CuHPO3·2H2O (P21/c): calculated and measured properties

Volume. Calculations give 8.7 Å³/atom with r2SCAN+rVV10. Experiment gives 9.02 Å³/atom (296 K, diffraction).